Calculated properties

PBEsol gives LiC [Immm] (+4.5% biaxial strain in the (001) plane) a lattice constant a of 3.749 Å, a lattice constant b of 5.049 Å, a lattice constant c of 5.263 Å, a density of 1.264 g/cm³, a mean distance to the nearest neighbour of 1.768 Å and a shortest distance from Li to its first shell of neighbours of 2.273 Å. When LiC (Immm) is measured, a = 3.652, b = 4.831, c = 5.434 Å (diffraction, on the paper's own axes). When unstrained LiC (orthorhombic, Immm) is measured, the density is 1.3 g/cm³.

PBE+D3(BJ) predicts that ZnAl₂SnO₆ [P3̄m1] (+2% equibiaxial strain in (0001)) has a lattice constant a of 3.175 Å, a lattice constant c of 12.97 Å, a density of 4.900 g/cm³, a mean distance to the nearest neighbour of 1.911 Å, a shortest distance from Zn to its first shell of neighbours of 2.137 Å and a longest distance from Zn to its first shell of neighbours of 2.137 Å.

LDA predicts that SiO2 [P6222] (+2% biaxial strain in the (11-20) plane) has a lattice constant a of 5.091 Å, a lattice constant c of 5.640 Å, a density of 2.415 g/cm³, a mean distance to the nearest neighbour of 1.611 Å, a shortest distance from Si to its first shell of neighbours of 1.608 Å and a longest distance from Si to its first shell of neighbours of 1.615 Å. In the lab, unstrained SiO2 (β-quartz, P6222) shows a = 4.997, c = 5.455 Å (high-temperature phase) and a density of 2.53 g/cm³ (high-temperature phase).

PBE+D3(BJ) predicts that V₂SSe₂ [P3̄m1] has a lattice constant a of 3.685 Å, a lattice constant c of 9.641 Å, a density of 4.276 g/cm³, a mean distance to the nearest neighbour of 2.271 Å, a shortest distance from S to its first shell of neighbours of 2.164 Å and a longest distance from S to its first shell of neighbours of 2.164 Å.

PBE predicts that Na₂ScTe₂F [Cmmm] has a lattice constant a of 8.262 Å, a lattice constant b of 8.621 Å, a lattice constant c of 4.383 Å, a density of 3.884 g/cm³ and a mean distance to the nearest neighbour of 2.613 Å.

PBEsol predicts that PdAgCuIn [P3m1] has a lattice constant a of 2.977 Å, a lattice constant c of 8.442 Å, a density of 10.06 g/cm³ and a mean distance to the nearest neighbour of 2.682 Å.

PBE predicts that FePtNi₃ [I4mm] (+1% equibiaxial strain in (001)) has a lattice constant a of 2.645 Å, a lattice constant c of 17.52 Å, a density of 11.56 g/cm³, a mean distance to the nearest neighbour of 2.530 Å, a shortest distance from Fe to its first shell of neighbours of 2.505 Å and a longest distance from Fe to its first shell of neighbours of 2.645 Å.

PBEsol predicts that Ni₃AuCu₂Sn₂ [Pm] has a lattice constant a of 5.355 Å, a lattice constant b of 4.314 Å, a lattice constant c of 5.386 Å, a density of 11.05 g/cm³, a mean distance to the nearest neighbour of 2.573 Å and a β of the conventional cell of 117.1 °.

r2SCAN predicts that KNaNiF₄ [Fmm2] (-2% equibiaxial strain in (110)) has a lattice constant a of 5.461 Å, a lattice constant b of 5.675 Å, a lattice constant c of 12.15 Å, a density of 3.470 g/cm³, a mean distance to the nearest neighbour of 2.077 Å and a shortest distance from K to its first shell of neighbours of 2.398 Å.

PBE+D3(BJ) gives AgAlTe₂ [Amm2] (2 GPa) a lattice constant a of 3.876 Å, a lattice constant b of 3.845 Å, a lattice constant c of 13.30 Å, a density of 6.537 g/cm³, a mean distance to the nearest neighbour of 2.753 Å and a shortest distance from Ag to its first shell of neighbours of 2.802 Å.

PBE gives Li₂TaAsO₆ [R3] (+1.2% equibiaxial strain in (0001)) a lattice constant a of 5.118 Å, a lattice constant c of 13.20 Å, a density of 6.083 g/cm³, a mean distance to the nearest neighbour of 1.907 Å, a shortest distance from Ta to its first shell of neighbours of 1.958 Å and a longest distance from Ta to its first shell of neighbours of 2.038 Å.

PBEsol gives NiCu₂Al [R3̄m] (+2.25% axial strain in the [0001] direction) a lattice constant a of 2.593 Å, a lattice constant c of 24.89 Å, a density of 7.311 g/cm³, a mean distance to the nearest neighbour of 2.532 Å, a shortest distance from Cu to its first shell of neighbours of 2.512 Å and a longest distance from Cu to its first shell of neighbours of 2.605 Å.